Calculated properties

compound & space group & system & functional & result & lab value \\
\hline
CdTiO$_{3}$ (cadmium titanium oxide) & P2$_{1}$/c & - & HSE06 & calculated least direct gap 4.48 eV & CdTiO3 (Pnma): band gap = 2.8 eV (powder, diffuse reflectance) \\
ScSe$_{2}$Tl & R$\bar{3}$m & - & HSE06 & calculated least direct gap 1.94 eV & - \\
CsCuSe$_{3}$Th & P2$_{1}$/m & - & r²SCAN & calculated least direct gap 1.30 eV & - \\
Ba$_{2}$O$_{4}$Po & Cmce & - & HSE06 & calculated least direct gap 0.99 eV & - \\
S$_{7}$Te$_{2}$ & C2 & - & r²SCAN+rVV10 & calculated least direct gap 1.80 eV & - \\
TiO2 & Pmmn & - & r²SCAN+rVV10 & calculated least direct gap 3.47 eV & TiO2 (anatase, I41/amd): smallest direct gap = 3.5 eV \\
K2RuBr6 & I4/mmm & - & r²SCAN+rVV10 & calculated least direct gap 0.43 eV & - \\
BaMg$_{2}$P$_{2}$ & I4/mmm & - & HSE06 & calculated least direct gap 1.94 eV & - \\
BiI$_{3}$Se$_{2}$Sn$_{2}$ & P3m1 & - & r²SCAN+rVV10 & calculated least direct gap 0.98 eV & - \\
F$_{6}$K$_{2}$LiSc & P$\bar{3}$m1 & - & HSE06 & calculated least direct gap 8.88 eV; density 2.61 g/cm³; energy above competing phases 72 meV/atom & - \\
Ba$_{4}$I$_{5}$Sb & Immm & - & HSE06 & calculated least direct gap 1.96 eV & - \\
Bi$_{2}$F$_{2}$SSe & P4/nmm & - & HSE06+D3 & calculated least direct gap 2.06 eV; density 8.74 g/cm³; energy above competing phases 29 meV/atom & - \\
CuGaBr4 & I-4 & - & HSE06 & calculated least direct gap 3.43 eV & - \\
Cl$_{4}$SrZn & I4$_{1}$/a & - & HSE06 & calculated least direct gap 6.06 eV & - \\
LuO$_{6}$SbY$_{2}$ & R3 & - & HSE06 & calculated least direct gap 4.28 eV; density 6.47 g/cm³; energy above competing phases 183 meV/atom & - \\
BaAs2O6 & P-31m & - & HSE06 & calculated least direct gap 5.76 eV & - \\
As$_{2}$CuLaZn & P3m1 & - & HSE06 & calculated least direct gap 1.11 eV & - \\
NaBO$_{2}$ (sodium metaborate) & P2$_{1}$/c & - & HSE06 & calculated least direct gap 6.92 eV & - \\
Br$_{3}$N$_{3}$S$_{4}$ & Cmcm & - & r²SCAN+D4 & calculated least direct gap 1.20 eV & - \\
Cs$_{2}$CuPaSe$_{4}$ & Fddd & - & HSE06 & calculated least direct gap 2.16 eV & - \\
BaO$_{6}$Ru$_{2}$ & P$\bar{3}$1m & - & HSE06 & calculated least direct gap 2.30 eV; density 5.42 g/cm³; energy above competing phases -47 meV/atom & - \\
Cl$_{6}$Rb$_{2}$W & I4/mmm & - & HSEsol & calculated least direct gap 1.22 eV; density 3.77 g/cm³; energy above competing phases -61 meV/atom & - \\
monoclinic F6 Lu1 Sb1 & Cm, monoclinic & - & PBE0 & calculated least direct gap 6.85 eV; density 6.58 g/cm³; energy above competing phases 138 meV/atom & - \\
CaHfNa$_{2}$O$_{4}$ & C2/m & - & HSE06 & calculated least direct gap 5.55 eV; density 5.29 g/cm³; energy above competing phases 28 meV/atom & - \\
CdLi$_{2}$S$_{4}$Si & I$\bar{4}$ & - & HSE06 & calculated least direct gap 4.48 eV; density 2.81 g/cm³; energy above competing phases -22 meV/atom & CdLi2S4Si (Pmn21): band gap = 3.76 eV; CdLi2S4Si (orthorhombic, Pmn21): density = 2.88 g/cm³ (X-ray density) \\
CoCs$_{2}$Se$_{2}$ & Ibam & - & HSE06 & calculated least direct gap 3.26 eV & - \\
CuS$_{2}$Sc & I$\bar{4}$2d & - & r²SCANh & calculated least direct gap 2.23 eV; density 3.42 g/cm³; energy above competing phases 158 meV/atom & CuS2Sc (P3m1): smallest direct gap = 2.3 eV (optical absorption) \\
La$_{2}$S$_{5}$Zr & C2/c & - & HSE06 & calculated least direct gap 1.55 eV & - \\
RbNaMn2O4 & P21 & - & r²SCAN+U+rVV10 & calculated least direct gap 2.00 eV & - \\
GaAlTe5 & I-4 & - & r²SCAN & calculated least direct gap 1.70 eV & - \\
CoSbSe & P2$_{1}$3 & spin polarization neglected & r²SCAN & calculated least direct gap 0.86 eV & - \\
Na2BaO2 & C2/c & - & HSE06 & calculated least direct gap 3.41 eV; density 3.98 g/cm³; energy above competing phases 94 meV/atom & - \\